Calculated properties

GW (G0W0 from PBE) predicts that cubic BaZrO3 (Pm-3m) (+1% uniaxial strain along [111]) has a calculated smallest direct gap of 4.702 eV. Measurements on unstrained BaZrO3 (cubic perovskite, Pm-3m) find a smallest direct gap of 4.89 eV (UV-visible transmittance).

LDA predicts that MgSn₃O₄ (P4mm, #99) has a calculated smallest direct gap of 1.769 eV.

r2SCAN+D3(BJ) gives WSeTe (P3̄m1, #164) (+2% (0001) biaxial strain, out-of-plane dimension fixed) a calculated smallest direct gap of 1.177 eV.

HSE06 gives LiCaSb (P4/nmm, #129) ((001) in-plane biaxial strain of +2%) a calculated smallest direct gap of 1.531 eV.

r2SCAN+D3(BJ) predicts that In₅GaSe₅S (P3m1, #156) has a calculated smallest direct gap of 0.646 eV.

HSE06@PBE gives tetragonal hafnium oxide ((001) in-plane biaxial strain of +0.75%) a calculated smallest direct gap of 6.529 eV. In experiments on unstrained HfO2 (phase not stated), the smallest direct gap is 5.9 eV.

PBEsol0 predicts that GaYBN₃ (P3m1, #156) has a calculated smallest direct gap of 3.391 eV.

HSE06@PBE gives cubic aluminum arsenide a calculated smallest direct gap of 2.773 eV. In the lab, it shows a smallest direct gap of 2.95 eV (cubic).

GW (G0W0 from PBE) gives AuCuO (Cmme, #67) (remark: doubtful: the step to a band edge, which was taken from another method's bands, may not hold here) a calculated smallest direct gap of 0.351 eV.

PBE0 predicts that Hf3GeO8 (P-43m) has a calculated smallest direct gap of 6.830 eV.

r2SCAN predicts that BiPb2TaO6 (Fm-3m) has a calculated smallest direct gap of 1.316 eV.

PBE0@PBE gives Sr₃Si₂P₄ (C2/c, #15) (with the lattice vectors of Sr₃Si₂As₄) a calculated smallest direct gap of 2.698 eV.

HSE06@PBE gives GeSi₂O₆ (C222, #21) (+3% strain applied along the [001] axis) a calculated smallest direct gap of 6.489 eV.

PBE gives GaAlSb2 (P-4m2) a calculated smallest direct gap of 0.344 eV.

HSE06@PBE predicts that Ag₂Ge₂O₃ (R3̄m, #166) has a calculated smallest direct gap of 2.263 eV.

HSE06 predicts that MgSnN2 (R3m) has a calculated smallest direct gap of 0.607 eV. Experiment gives MgSnN2 (alloy, Fm-3m) a band gap of 2.3 eV.